| compound | space group | case | method | remark | ionization potential (IP) [eV] | expt. |
|---|---|---|---|---|---|---|
| SnBiSbTe4 | R3m, No. 160 | freestanding sheet, 2-layer | LDA | doubtful | 4.3 | - |
| (100)-oriented GeSiN2O surface | P2_1, No. 4 | film thickness 19.3 Å | revPBE | - | 6.6 | - |
| (11-20)-oriented CSi3 surface | P3m1, No. 156 | film thickness 6.8 Å | optB88-vdW | - | 4.7 | - |
| GaAl2P3 | - | (010) film, about 12 Å thick ({110} on the underlying cubic axes), with Sb for the outermost P | LAK | - | 4.3 | - |
| (100)-oriented yttrium orthoniobate surface | P2_1, No. 4 | film thickness 10.2 Å | PBE | - | 6.9 | - |
| 1T-hafnium(IV) selenide | - | freestanding sheet, 3-layer | rVV10 | - | 5.7 | - |
| (11-20)-oriented Pb4SnTe5 surface | R-3m, No. 166 | film thickness 4.5 Å | PBEsol | - | 4.6 | - |
| (10-11)-oriented CaMg2Sb2 surface | P-3m1, No. 164 | film thickness 7.1 Å | rSCAN | - | 5.2 | - |
| BiSb3Te6 | Pm, No. 6 | freestanding sheet, 2-layer | LDA | - | 5.0 | - |
| (110)-oriented CsKMnH6 surface | F-43m, No. 216 | film thickness 12.0 Å | PBEsol | - | 5.0 | - |
| (101)-oriented bismuth oxyselenide surface | I4/mmm, No. 139 | film thickness 11.2 Å | HSE06@PBE | - | 5.1 | Bi2O2Se (I4/mmm): ionisation energy 5.1 eV (n-type, valence band level) |
| SnF2 | P41212 | (001) surface, 10.7 Å film | PBE0@PBE | - | 6.8 | - |
| AgCu3O2 | - | (0001) film, about 12 Å thick (on the ordered crystal's own axes), with Se for the outermost O | HSEsol | - | 6.0 | - |
| AgLiCl2 | R-3m | (10-10) surface, 5.4 Å film | PBE | - | 6.0 | - |
| (110)-oriented rock-salt lithium hydride surface | - | film thickness 14.1 Å | PBEsol | - | 4.3 | - |
| (110)-oriented PbGe surface | F-43m, No. 216 | film thickness 4.6 Å | PBE | - | 4.3 | - |
| SnGeO4 | I-4m2 | (100) surface, 5.9 Å film | PBEsol | - | 6.2 | - |
| (11-20)-oriented wurtzite aluminum monophosphide surface | P6_3mc, No. 186 | film thickness 11.7 Å | PBE+rVV10L | - | 5.8 | - |
| (010)-oriented ordered Ge0.5Si0.5O2 surface | Cmmm, No. 65 | film thickness 6.1 Å | PBEsol+D3(BJ) | - | 8.0 | - |
| CdI2-type platinum(IV) selenide | - | freestanding sheet, 1-layer | PBE | - | 5.7 | - |
| (110)-oriented gallium monophosphide surface | - | film thickness 7.7 Å | r²SCAN | - | 5.6 | ionisation energy 6.01 eV ((110) face) |
| Pb3C2Ge | P3m1 | (11-20) surface, 8.0 Å film | LDA | - | 4.5 | - |
| (010)-oriented LaYSc2O6 surface | Cm, No. 8 | film thickness 5.2 Å | PBEsol | - | 4.4 | - |
| La3LuO6 | Cm | (010) surface, 7.7 Å film | LDA | - | 4.4 | - |
| (110)-oriented NaCl-type lithium iodide surface | - | film thickness 10.5 Å | LAK | - | 5.9 | LiI (Fm-3m): ionisation energy 7.3 eV (photoemission threshold) |
| (001)-oriented rock-salt tin(II) selenide surface | - | film thickness 6.0 Å | PBE | - | 4.2 | SnSe (orthorhombic (GeS-type, Pnma)): ionisation energy 4.92 eV ((100) face, XPS secondary cut-off) |
| (110)-oriented zinc-blende indium mononitride surface | - | film thickness 10.6 Å | PBE | - | 5.2 | - |
| 2H-WSSe | P6_3mc, No. 186 | freestanding sheet, 1-layer | HSE06 | doubtful | 5.4 | - |
| Hf2ZrSe6 | C2/m, No. 12 | freestanding sheet, 2-layer | rev-vdW-DF2 | - | 5.6 | - |
| MgO | Fm-3m | (110) surface, 9.0 Å film | PBE | - | 4.7 | MgO (Fm-3m): ionisation energy 6.7 eV (MIES) |
| ordered SnS1.5Se0.5 | - | substitutional germanium impurity at the tin site (GeSn) (next to 5 S and 1 Se) in a sheet, 1-in-12 replacement | r²SCAN | - | 6.4 | - |
| Rb4PtPdC4 | P-3m1 | (11-20) surface, 10.7 Å film | PBEsol | - | 2.3 | - |